Calculated properties

* HgC4F6 (space group P-1), (101) surface: r2SCAN+rVV10 surface energy 0.1 J/m2
* La2ScAl3 (space group R-3m): r2SCAN volume 24 Å³/atom
* IrPt4 (space group R-3m): r2SCAN, with independent particles film's extinction coefficient k at 365 nm 3.37, film's refractive index n at 365 nm 1.50
* SbNS2F6 (space group C2/m), (31-1) surface: r2SCAN+rVV10 surface energy 0.2 J/m2
* BaAgO2 (space group P4/mmm): r2SCAN, from the optical spectrum plasma energy of the free electrons 4.29 eV
* Nb3N2 (space group R-3c): Boltzmann equation in r2SCAN+rVV10 (remark: without scattering by electrons; metallic, and in good metals electrons carry most of the heat; the lattice part leaves out scattering by electrons, so may be too high) electronic thermal conductivity by Wiedemann Franz at 300 K (r2SCAN) 16.00 W/(m K), ratio of the best direction's lattice thermal conductivity to the worst's at 300 K by the Boltzmann equation in r2SCAN 1.00, lattice thermal conductivity in its worst direction at 300 K by the Boltzmann equation in r2SCAN 61.32 W/(m K), mean lattice thermal conductivity in r2SCAN with dispersion forces at 300 K 61.4 W/(m K)
* NdP3O9 (neodymium metaphosphate) (space group C2221): r2SCAN volume 14 Å³/atom; vs lab value: volume = 13.35 Å³/atom (diffraction)
* tetragonal LaVO4 (space group I41/amd): HSEsol volume 15 Å³/atom; vs lab value: LaVO4 (P21/c): volume = 13.91 Å³/atom (diffraction)
* Hf4BN2 (space group Cmcm): r2SCAN formation energy -1.3 eV/atom
* KRh2As2 (space group I4/mmm): r2SCAN+rVV10 spin polarisation of the current, negative for the minority spin 0.00 %, root-mean-square Fermi velocity 5.80 10⁵ m/s, lowest plasma frequency of any direction 1.57 eV, resistivity times mean free path 24.6 10⁻¹⁶ Ω m², resistivity times mean free path, along the best axis 17.6 10⁻¹⁶ Ω m², resistivity times mean free path, along the worst axis 117.4 10⁻¹⁶ Ω m²
* Fe2TiGa (space group Fm-3m), (311) surface: r2SCAN surface energy 1.8 J/m2
* Sn3Se3S (space group P21/m), (101) surface: r2SCAN+rVV10 surface energy 0.2 J/m2
* Na3AgO2 (space group Ibam): r2SCAN+rVV10 bulk modulus 61 GPa
* Sc4SiSe3 (space group I4/mmm): r2SCAN with the coupling to phonons Sommerfeld coefficient γ in r2SCAN, with any correction for spin-orbit coupling 9.88 mJ/(mol K²)
* Ag2SnTe2Se (space group Cmc21): r2SCAN formation energy -0.2 eV/atom
* Fe4Ni5Zn (space group P4/mmm): r2SCAN volume 11 Å³/atom